Calculated properties

Compound; Symmetry; lab value; Method; Average volume per atom [Å³/atom]
LaAu2Ge2; I4/mmm; -; rev-vdW-DF2; 21.0
YCo3B2; P6/mmm; volume = 11.18 Å³/atom (diffraction); PBEsol; 10.5
B2 ScCu; Pm-3m; volume = 17.26 Å³/atom (diffraction); HSEsol; 16.8
full-Heusler Ru2TiGe; -; -; BLYP; 14.7
FeB-type YNi; Pnma; volume = 20.34 Å³/atom (diffraction); optB86b-vdW; 19.7
B2 LaMg; Pm-3m; volume = 31.29 Å³/atom (diffraction); PBE; 31.2
Heusler Ni2MnSn; Fm-3m; volume = 13.85 Å³/atom (diffraction); PBEsol; 13.2
Pt2Al3; P-3m1; -; PBEsol; 15.9
Ba2TbNbO6; I4/m; volume = 15.19 Å³/atom (diffraction); r²SCAN+D4; 15.1
AlB2-type titanium diboride; P6/mmm; volume = 8.55 Å³/atom (diffraction); PET-OMATPES (a learned potential that was trained on r²SCAN), at its own relaxed structure and not DFT's; 8.5
antifluorite lithium sulfide; -; volume = 15.62 Å³/atom (diffraction); SCAN; 15.3
thallium; P63/mmc; volume = 28.04 Å³/atom (5 K, diffraction); revPBE+D3; 29.4
RhGe; Pnma; volume = 15.01 Å³/atom (diffraction); r²SCAN-L; 15.4
silicon hexaboride; Pm-3m; volume = 10.06 Å³/atom (diffraction); RPBE; 10.3
L12 TaRh3; -; volume = 14.38 Å³/atom (diffraction); BEEF-vdW; 14.9
tungsten tetrachloride; C2/m; -; HSEsol; 25.2
YCrO4; I41/amd; volume = 13.17 Å³/atom (diffraction); r²SCAN+U; 13.2
CsLu7Se11; Cmce; volume = 28.19 Å³/atom (293 K, diffraction); PBE0; 29.0
L21 Ni2MnIn; -; volume = 14.01 Å³/atom (diffraction); r²SCAN+D3; 13.5
B2 TiCo; -; -; r²SCAN; 13.4
ferroelectric LiNbO3; R3c; volume = 10.62 Å³/atom (diffraction); BLYP; 11.2
inverse spinel cobalt gallate; Imma; -; vdW-DF3-opt2; 10.3
HfRh3; Pm-3m; volume = 14.96 Å³/atom (diffraction); revPBE; 15.6
aluminum oxychloride; Pmmn; volume = 16.71 Å³/atom (diffraction); rVV10; 15.1
BaIn2O4; P21/c; volume = 14.68 Å³/atom (diffraction); B3LYP; 15.3
CeCoIn5; P4/mmm; volume = 22.80 Å³/atom (diffraction); rVV10; 23.8
calcite-type iron borate; -; volume = 8.95 Å³/atom (diffraction); revPBE; 9.4
cadmium telluromolybdate; P-421m; volume = 14.07 Å³/atom (293 K, diffraction); PBE+U; 15.0
α-quartz-type GaAsO4; P3121; volume = 13.63 Å³/atom (293 K, diffraction); r²SCAN+rVV10; 13.3
monoclinic MoO2; P21/c; volume = 10.83 Å³/atom (diffraction); optB88-vdW; 11.1
B2 HfCo; Pm-3m; volume = 15.84 Å³/atom (diffraction); r²SCAN; 15.9
alpha-phosphorus sesquisulfide; Pnma; volume = 24.29 Å³/atom (diffraction); r²SCAN+D3; 24.4